Calculated properties

DFT (r2SCAN) predicts that Na2CuAuBr6 (space group No. 1) has a density of 4.59 g/cc, an E_hull (compound itself excluded from the hull) of 41 meV atom⁻¹ and an atomisation energy per atom of 2.62 eV/atom.
DFT (r2SCAN) gives LaMgAg2 (space group No. 225) a net spin moment of 0.0 μB/atom.
DFT (r2SCAN) predicts that Cs2LiLaBi2 (space group No. 137) has a ΔH_f of -0.8 eV/atom.
r2SCAN+rVV10 gives simple hexagonal silicon (space group No. 191) a ΔH_f of 0.4 eV/atom.
hybrid DFT (HSE06) gives magnesium molybdate (MgMoO4) (space group No. 38) a calculated smallest valence-to-conduction band separation at the same k-point of 5.90 eV, a density of 1.85 g/cc and an E_hull (compound itself excluded from the hull) of 93 meV atom⁻¹. When MgMoO4 (C2/m) is measured, the optical gap is 4.97 eV (the energy at which the edge's Urbach tails converge, from 100 to 500 K, by optical absorption, on a single crystal).
DFT (r2SCAN) predicts that LaPdCd2 (space group Cmcm) has a density of 8.40 g/cc, an E_hull (compound itself excluded from the hull) of -54 meV atom⁻¹, an atomisation energy per atom of 3.18 eV/atom and a D(E_F) of 0.41 per eV per atom.
DFT (r2SCAN) predicts that TiFeBe4 (space group No. 187) (non-spin-polarized) has a ΔH_f of -0.1 eV/atom.
DFT (r2SCAN) gives In3AlN4 (space group No. 4) a ΔH_f of -0.5 eV/atom.
r2SCAN+rVV10 predicts that Si2CNF (space group No. 29) has a volume per atom of 11 Å³/atom.
hybrid DFT (HSE06) predicts that Y7Te8I5 (space group No. 8) has a calculated energy band gap of 1.4 eV.
DFT (r2SCAN) gives LiAlSiO4 (space group Imma) a ΔH_f of -3.0 eV/atom. In experiments on LiAlSiO4 (eucryptite), the formation enthalpy is -2123.3 kJ/mol (298.15 K).
r2SCAN+rVV10 predicts that MgIn2Te4 (space group R-3m) has a density of 5.31 g/cc, an E_hull (compound itself excluded from the hull) of 11 meV atom⁻¹ and an atomisation energy per atom of 3.04 eV/atom. In experiments on MgIn2Te4 (β-Cu2HgI4 type, I-42m), the density is 5.39 g/cm³.
DFT (r2SCAN) gives Re2FeSi (space group No. 225) a volume per atom of 13 Å³/atom.
r2SCAN+U gives Li8V9O12(AsO4)7 (space group Pm) (remark: the magnetic order is undecided) a maximum magnetic moment on an individual atom of 0.72 μ_B, a saturation magnetization of 0.03 T and an energy change from FM to the most stable non-FM ordering of -2 meV per magnetic atom.
DFT (PBE) predicts that Cu4TiS4 (space group Cmc21) has a ΔH_f of -0.6 eV/atom.
r2SCAN+rVV10 predicts that RbAuBr3 (space group No. 12) has a volume per atom of 32 Å³/atom. In experiments on RbAuBr3 (C2/m), the volume is 33.93 Å³/atom (diffraction).
DFT (r2SCAN) gives Na2BaRuO5 (space group No. 140) a ΔH_f of -1.6 eV/atom.
r2SCAN+rVV10 predicts that zinc tetracyanoborate (ZnB2C8N8) (space group No. 164) has a calculated smallest valence-to-conduction band separation at the same k-point of 5.91 eV.
r2SCAN+rVV10 gives Li2CO3 (space group Cm) an elastic shear modulus of 26 GPa and a modulus of elasticity of 67.7 GPa.
DFT (r2SCAN) predicts that Th2BiTe (space group Fm-3m) has a density of 11.21 g/cc, an E_hull (compound itself excluded from the hull) of 22 meV atom⁻¹, an atomisation energy per atom of 5.08 eV/atom and a D(E_F) of 0.62 per eV per atom.
DFT (r2SCAN) predicts that radium fluoride (RaF2) (space group No. 129) has a density of 7.39 g/cc, an E_hull (compound itself excluded from the hull) of 52 meV atom⁻¹ and an atomisation energy per atom of 5.07 eV/atom. Measurements on RaF2 (cubic, Fm-3m) find a density of 6.7 g/cm³ (298 K).
hybrid DFT (HSE06) predicts that Na2MgS2 (space group No. 164) has a calculated smallest valence-to-conduction band separation at the same k-point of 3.44 eV.
DFT (r2SCAN) predicts that LiAgSe (space group No. 1) has a ΔH_f of -0.8 eV/atom.
r2SCAN+U gives Fe3V3Mo2O18 (space group No. 11) (remark: the magnetic order is undecided) a maximum magnetic moment on an individual atom of 3.99 μ_B, a saturation magnetization of 0.00 T and an energy change from FM to the most stable non-FM ordering of -5 meV per magnetic atom.